Simulation summary

With r2SCAN, we obtain for La2O3 (space group Pnma) a cell volume per atom of 15.8 Å³/atom. In experiments on La2O3 (Ia-3), the volume is 18.62 Å³/atom (diffraction).
With HSE12s, we obtain for orthorhombic VCrB$_{2}$ (space group Amm2, #38) (pressurized to 5 GPa) a cell volume per atom of 8.2 Å³/atom.